Calculated properties

Within DFT-r2SCAN, Co<sub>2</sub>ZrO<sub>6</sub> [No. 60] is found to have a calculated density of 5.99 g cm⁻³, an energy above the convex hull of competing phases of 67 meV atom⁻¹ and an atomization energy per atom of 5.50 eV per atom. Within r2SCAN+rVV10, ZnGaIO<sub>6</sub> [No. 150] is found to have a shear modulus of 72 GPa and an E-modulus of 188 GPa. Na<sub>4</sub>Zn<sub>3</sub>S<sub>5</sub> [No. 62] was studied in DFT-r2SCAN, where its calculated density equals 3.15 g cm⁻³, its energy above the convex hull of competing phases equals -5 meV atom⁻¹ and its atomization energy per atom equals 3.11 eV per atom. Within DFT-PBEsol, CsSe<sub>4</sub>S<sub>5</sub> [No. 2] is found to have an area-weighted mean surface energy from the Wulff construction of 0.12 J m⁻², a largest {hkl} Wulff area fraction of 30 %, an equilibrium morphology flatness of 1.16, a crystal elongation from the Wulff construction of 1.65 and an E<sub>f</sub> of a 5 nm nanoparticle of -0.148 eV per atom. Ca<sub>3</sub>SnS<sub>4</sub> [No. 214] was studied in r2SCAN+rVV10, where its calculated density equals 3.26 g cm⁻³, its energy above the convex hull of competing phases equals 49 meV atom⁻¹ and its atomization energy per atom equals 4.74 eV per atom. Within DFT-r2SCAN, the (010) surface of Rb7TlCrMo7Sb8O48 [Cm] (no spin) is found to have a surface energy of 1.15 J m⁻². Within DFT-PBEsol, Ru<sub>10</sub>Ir<sub>17</sub> [No. 216] is found to have an enthalpy of formation of -0.01 eV per atom. The (110) surface of Zn3Al6SiP4Se8 [I-4] was studied in DFT-r2SCAN, where its surface energy equals 0.87 J m⁻². Cu<sub>3</sub>Ga<sub>3</sub>Si<sub>5</sub>P<sub>8</sub>S<sub>4</sub> [No. 1] was studied in DFT-HSE06, where its volume per atom equals 18.9 Å³/atom. Within DFT-HSE06, Cd<sub>3</sub>Zn<sub>7</sub>Al<sub>4</sub>Se<sub>15</sub> [No. 1] is found to have a calculated band gap of 2.69 eV. Hf<sub>3</sub>Te<sub>2</sub> [No. 139] was studied in optB86b-vdW, where its net spin moment equals 0.00 μB per atom. CuS [No. 166] was studied in DFT-r2SCAN, where its volume per atom equals 17.5 Å³/atom. As measured, CuS (P63/mmc) has a volume of 16.97 Å³/atom (diffraction).